HIrS2 [Pmn21, No. 31] | r²SCAN+D3(BJ) | onset of strong absorption (10 per μm) 1.408 eV | refractive index at 193 nm 2.305 | extinction coefficient at 193 nm 1.391
Hf4B3C [Pm-3m, No. 221] | GGA-PBEsol | bulk modulus 198 GPa
PbO [Amm2, No. 38] | r²SCAN-L | volume 25.4 Å³ per atom [observed: PbO (P4/nmm): volume 19.64 Å³/atom (diffraction)]
Hg2TeS [P1], +3.6% uniaxial strain along [100] | GW (G0W0 from r²SCAN) | computed band gap 1.44 eV
LuCoAl2 [Cmcm, No. 63] | GGA-PBEsol | density 7.286 g/cm³ | mean distance to the nearest neighbour 2.500 Å | lattice constant a 3.965 Å | lattice constant b 9.541 Å | lattice constant c 6.936 Å | mean distance from the Lu site to its 13 nearest neighbours 3.022 Å
fcc Ar [Fm-3m, No. 225] | rev-vdW-DF2 | bulk modulus 4 GPa [observed: bulk modulus 2.7 GPa (fcc, low temperature)]
HFeOSe [Pm, No. 6], biaxial ε∥ = -1%, (010) plane | GGA-PBEsol | net moment 0.02 μB per atom
CsNaLaRuO6 [F-43m, No. 216] | PBEsol+DMFT | largest lasting moment of a d shell in the paramagnet 0.511 μB | largest instantaneous moment of a d shell 1.763 μB | mass enhancement of the quasiparticles 1.252
Ti2V2C3 [C2/m, No. 12] | PET-MAD-S 1.6 (machine-learned potential) | bulk modulus 176 GPa
NbCu2Al [Fm-3m, No. 225] | GGA-PBEsol | lowest optical phonon at the zone centre (negative if imaginary) 144.5 cm⁻¹
La4AsS7 [P-4m2, No. 115] | HISS | density of states within about 0.4 eV of the Fermi level 0.146 states/eV per atom
ordered Sr5N2Se0.5S1.5 [P1, No. 1], biaxial ε∥ = -3%, (010) plane | HSE03 | computed band gap 1.48 eV
CoPt3 [Pm-3m, No. 221] | GGA-PBEsol | lattice constant a 3.828 Å | density 19.07 g/cm³ | mean distance to the nearest neighbour 2.707 Å | shortest distance from Co to its first shell of neighbours 2.707 Å | longest distance from Co to its first shell of neighbours 2.707 Å [observed: a = 3.831 Å (diffraction)]
Li7Cu [Fmmm, No. 69] | r²SCAN | elastic Debye temperature 263.6 K
Rh2Pt4In7Sn [Pm, No. 6], -1.6% strain applied along the [100] axis | r²SCAN+SOC | density of states within about 0.4 eV of the Fermi level 0.454 states/eV per atom
Bi3AsTe6 [R3m, No. 160] | r²SCAN+rVV10 | energy of formation -0.18 eV per atom
PtPdV6Si4 [Pm, No. 6], -3% [010] uniaxial strain, lateral dimensions fixed | GGA-PBEsol | density of states within about 0.4 eV of the Fermi level 0.753 states/eV per atom | energy relative to the unstrained cell 11.96 meV/atom | uniaxial stress, positive in tension -9.780 GPa
Sn4H8N2S2 [C2/c, No. 15] | DSH | computed band gap 3.44 eV
Nb6CuAsP [P-6, No. 174], biaxial ε∥ = +1.2%, (0001) plane | OFR2 | density of states within about 0.2 eV of the Fermi level 0.897 states/eV per atom
ZrTl2Ga [I4/mmm, No. 139] | PET-OMat-S (machine-learned potential) (remark: without LO-TO splitting) | top optical phonon 153 cm⁻¹
Co5Ge3 [Cmmm, No. 65], biaxially strained by +2.4% in the (010) plane, cell otherwise fixed | GAM | density of states within about 0.2 eV of the Fermi level 1.019 states/eV per atom | spin polarisation near the Fermi level -44.69 % | largest spin moment on one atom 1.284 μB
WO3 [P4/nmm, No. 129], [100], [001] shear strain component = +2.25% | HSE (remark: doubtful) | mean electron mass 0.28 electron masses [observed: unstrained WO3 (P21/c): electron mass 0.9 m_e (298 K, approximate value)]
Sc6ZnS2 [P-62m, No. 189] | OFR2 | density of states within about 0.2 eV of the Fermi level 1.300 states/eV per atom
AgCu2VSe4 [P-42m] | GGA-PBEsol | computed smallest direct gap 1.095 eV